First-principles data

Within r2SCAN, CoNb in P2/m is found to have a mean atomic volume of 13.9 Å³ per atom.
B19 PtMo (+1.2% shear deformation between [010] and [001]) was studied in HISS, where its lowest optical-branch frequency at the BZ center (negative for an imaginary mode) equals 104.5 cm⁻¹.
Within r2SCAN, scheelite-type scandium orthovanadate ((001) biaxial strain, ε = +1.5%) is found to have a mean atomic volume of 10.6 Å³ per atom. In experiments on unstrained ScVO4 (I41/amd), the volume is 11.72 Å³/atom (diffraction).
Within r2SCAN, Nb2AlLuO8 in Cm is found to have a static ε_r of 17.3.
Within HSEsol, D03 YMg3 is found to have a calculated bandgap energy of 0.00 eV.
Ru2Pt in P-62m was studied in vdW-DF2, where its density of states N(E) averaged over approximately E_F ± 0.2 eV equals 1.452 states/eV per atom.
Within r2SCAN+rVV10, PbSn2Ir3 in R32 is found to have a mean atomic volume of 19.7 Å³ per atom.
Within TASK, BeAg2PbS4 in I-4 (remark: doubtful) is found to have a directional harmonic mean hole mass ⟨1/m_h*⟩⁻¹ of 0.857 m_0.
Within r2SCAN+D4, ordered Sr0.75Ca0.25O in P-43m is found to have a static ε_r of 6.8.
Within PBEsol, CsKSe in P42/mmc (on the lattice of CsRbSe) is found to have a ⟨d_NN⟩ of 3.529 Å and an average of the 4 shortest interatomic distances from the K site of 3.529 Å.
Within LAK, Au2CaGeS4 in I222 (at the lattice parameters of CaAg2GeS4) is found to have a calculated E_g (direct) of 0.624 eV.
zinc telluride was studied in PBEsol, where its n_e − n_o equals 0.000.
Within WC, Zn3IrBa in I4mm (remark: doubtful: it includes the strain energy of another functional's geometry) is found to have a formation energy per atom of -0.15 eV per atom.
Lu4Ba3O9 in R3 was studied in HSE06, where its calculated E_g (direct) equals 4.997 eV. Experimentally, it has a band gap of 5.64 eV (powder, diffuse reflectance).
Pt3BaP in P4mm (at the lattice parameters of SrPt3P) was studied in PBEsol, where its ρλ figure of merit for c-axis transport equals 11.07 10⁻¹⁶ Ω m².
double perovskite NbScBa2O6 (pressurized to 4 GPa) was studied in PET-OMat-S (machine-learned potential), where its direction-averaged lattice contribution to the thermal conductivity at 300 K equals 6.446 W/(m·K) and its direction-averaged lattice contribution to the thermal conductivity at 300 K with every element isotopically pure equals 6.462 W/(m·K).